GGA-PBEsol run on GdCu2Ge2 (space group I4/mmm), (100) surface, 8.1 Å film finished: magnetization M = 1.43 μB/atom
rMS-RPBEl run on Cu3InTiSe4 (space group P-43m) finished: me* = 1.09 m0
PBEsol+DMFT run on FeCoNi2 (space group P4/mmm), neutral Co vacancy, 32-atom cell finished: maximum dynamically screened moment of a d shell in the paramagnetic state = 2.478 Bohr magnetons, maximum short-time (τ = 0) d-shell moment = 2.724 Bohr magnetons
HSE run on Ca5Ge3H (space group Fmmm, No. 69), silicon substituting for germanium (Si_Ge) (9-fold site), 1/12 substitution finished: substitution energy = 0.39 eV
r2SCAN+SOC run on Y7Pd2S2 (space group Imm2, No. 44) finished: calculated band-gap energy = 0.00 eV
r2SCAN+SOC run on Ti2Pt2S3Se5 (space group Pm, No. 6) finished: density of states within about 0.4 eV of the Fermi energy = 0.213 states/eV per atom
MS1 run on KAuCl2 (space group P63/mmc) (remark: doubtful: it includes the strain energy of another functional's geometry) finished: formation energy from the elements = -1.13 eV atom⁻¹
r²SCAN run on La2AgCu (space group Pmn21, No. 31), (010)-oriented surface, 22.4 Å thick finished: mean nearest-neighbor separation = 2.953 Å, extent of the slab's atomic coordinates along the surface normal = 21.70 Å, shortest interatomic distance d_min = 2.808 Å
BEEF-vdW run on IrBi3O7 (space group Cmcm), Cl substituting for O (site 2 of 4), 1 in 28 finished: density of states within about 0.4 eV of the Fermi energy = 0.368 states/eV per atom
r2SCAN+rVV10 run on Zr4FeCo (space group I422, No. 97), neutral iron vacancy (V_Fe), vs. pure elements, 24 atoms/cell finished: formation energy E_f = 1.21 eV
r2SCAN+SOC run on beta-Lu2Si2O7 finished: calculated largest spacing between adjacent energy levels near the Fermi level = 5.250 eV, calculated HOMO-LUMO gap = 5.250 eV [measured: optical gap = 7.15 eV (10 K, exciton peak in synchrotron VUV luminescence excitation)]
DFT-LDA run on Mn2SnS6 (space group C2/m, No. 12), freestanding sheet, 1L finished: maximum local spin moment = 3.268 Bohr magnetons
GGA-PBEsol run on Ta2Mo (space group P-3m1, No. 164), niobium substituting for tantalum (Nb_Ta) (next to 6 Mo and 2 Ta), 1/24 substitution finished: density of states within about 0.4 eV of the Fermi energy = 0.958 states/eV per atom
GGA-PBEsol run on Na3HgF6 (space group R3, No. 146) (remark: doubtful: the average over energy may be far from the value at the Fermi level itself, and can even change the other way) finished: density of states within about 0.4 eV of the Fermi energy = 0.550 states/eV per atom
GGA-PBEsol run on Pb2CdSnTe4 (space group R3m, No. 160), (11-20)-oriented surface, 6.7 Å thick finished: calculated direct gap Eg,dir = 0.319 eV
r2SCAN+rVV10 run on NbMoS2Se2 (space group Pm), neutral S vacancy (site 1 of 4), 24-atom cell, from the pure elements finished: formation energy E_f = 3.79 eV